Calculated properties

Formula & Space group & System & Method & Remark & Result & measured \\
\hline
V2CaO5 & Pmmn, orthorhombic & - & r²SCAN & - & largest atomic magnetic moment 0.70 μB; μ0M 0.00 T; energy advantage of parallel spin alignment over the best alternative arrangement -19 meV per magnetic atom & - \\
Al2InP3 & Cc, monoclinic & - & DD-RSH-CAM with spin-orbit coupling & - & calculated bandgap difference (lowest direct − fundamental, DD-RSH-CAM) 0.21 eV & - \\
Be2SeS & P-4m2, tetragonal & - & HSE06 & - & calculated Eg^dir 3.61 eV; density 3.43 g/cc; energy relative to competing phases 16 meV per atom & - \\
YMoO3 & Pnma & - & HSE06+D3 & - & heat of formation -2.73 eV/atom & - \\
HgLa3O & Imma, orthorhombic & - & r2SCAN+rVV10 & - & heat of formation -1.52 eV/atom & - \\
tondiite Cu3MgO6H6Cl2 & - & temperature: 300, grain: 50, mass of: Cl, mass: 137.3 & Boltzmann equation in r2SCAN+U, with Cl's mass set to 137.3 & without scattering by spins & orientation-averaged phonon thermal conductivity at room temperature from the Boltzmann transport equation using r²SCAN+U and a modified mass for one element 4.27 W/m·K; κL along the highest-κL direction with one element's mass modified (BTE, r²SCAN+U, 300 K) 5.49 W/m·K; r2SCAN+U BTE phonon thermal conductivity κph in the direction of poorest heat conduction at room temperature, with one element's atomic mass changed 3.66 W/m·K; ratio of κph in the most conductive direction to that in the least conductive at room temperature with one element assigned a different mass (BTE, r2SCAN with Hubbard U) 1.50; average κL without isotope scattering at room temperature (r2SCAN+U BTE, one element's mass changed) 4.40 W/m·K; r²SCAN+U phonon BTE thermal conductivity in the a direction at room temperature with a modified mass for one atomic species 3.66 W/m·K & - \\
β-TeO3 & - & - & HSE06 & - & calculated Eg^dir 3.02 eV; calculated band gap with SOC 3.02 eV; density 6.32 g/cc; energy relative to competing phases -15 meV per atom & band gap 3.25 eV (VF3-type rhombohedral (phase I, beta-TeO3), powder), density 5.07 g/cm³ \\
CdAs2 & I4122, tetragonal & - & an optimally tuned hybrid (PBE-based, with a spin-orbit correction) & - & offset of the lowest direct gap above the band gap, calculated with the optimally tuned hybrid 0.56 eV & - \\